DFT results

At the GGA-PBEsol level, FeZnLaO4 (space group R3m) (in the LuZnFeO4 lattice) shows a density of states within about 0.2 eV of the Fermi level of 0.552 states/eV per atom, a spin polarisation near the Fermi level of -83.15 % and a largest spin moment on one atom of 2.560 μB.
At the LDA level, VW3S8 (space group P-6m2) shows a density of states within about 0.4 eV of the Fermi level of 0.208 states/eV per atom and a largest spin moment on one atom of 0.001 μB.
At the rVV10 level, CuSn3O4 (space group P4mm) shows an energy of formation of -1.2 eV/atom.
According to GGA-PBEsol, ordered MgIn0.5Ga1.5O4 (space group R-3m) ((0001) biaxial strain, ε∥ = +1.6%, ε⊥ = 0) has a mean electron mass of 0.26 m_e.
According to GGA-PBE, lithium iron nitride (space group Ibam) has a net moment of 0.2 μB/atom.
At the PET-OMAD-S (machine-learned potential) level, MoGeC2 (space group P3m1) shows a lowest optical phonon at the zone centre (negative if imaginary) of 51.18 cm⁻¹.
At the GGA-PBE level, ZrGeSi4N8 (space group R3m) (-1% (11-20) biaxial strain) shows an energy relative to the unstrained cell of 3.142 meV/atom and a mean in-plane stress, positive in tension of -5.062 GPa.
At the GGA-PBEsol level, GeSiN2O (space group Cc) (+0.5% biaxial strain in the (001) plane) shows a volume of 13 Å³/atom.
At the MS2 level, ordered Sc0.8Al0.1In0.1N (space group P-1) shows a volume of 11 Å³/atom.
According to PET-OMat-S (machine-learned potential), CaIn2 (space group P63/mmc) (+1.5% biaxial strain in the (10-10) plane) has a volume of 28 Å³/atom.
At the MACE-MPA-0 (machine-learned potential) level, ZnCaO2 (space group P3m1) shows a bulk modulus of 88 GPa.
At the GGA-PBE level, ordered Ba0.5Sr0.5TiO3 (space group P4/mmm) (P4/mmm site ordering, fraction of unlike pairs = 67%) (remark: doubtful: the cells may differ in a second way, such as a distortion that only some of them made, so their differences needn't come from the stated change) shows a volume of 13 Å³/atom.
At the PBE+D3 level, wurtzite cadmium selenide (space group P6_3mc) shows a volume of 29 Å³/atom. Measurements on it find a volume of 28.05 Å³/atom (diffraction).
According to GW (G0W0 from PBE), YScIn2N4 (space group P2/m) (+1% uniaxial strain along [100]) has a calculated smallest direct gap of 2.947 eV.
At the GGA-PBE level, iron palladium (space group R-3m) shows a net moment of 1.6 μB/atom. As measured, FePd (disordered fcc, Fm-3m) has a saturation moment per atom of 1.5 μB (298 K, atomically disordered).
At the GFN1-xTB (tight binding) level, ordered W0.25Mo0.75S1.5Se0.5 (space group P3m1) (+3% (0001) biaxial strain) (remark: doubtful: it relaxed to a cell whose proportions differ from the given one's by over 8%) shows a volume of 19 Å³/atom.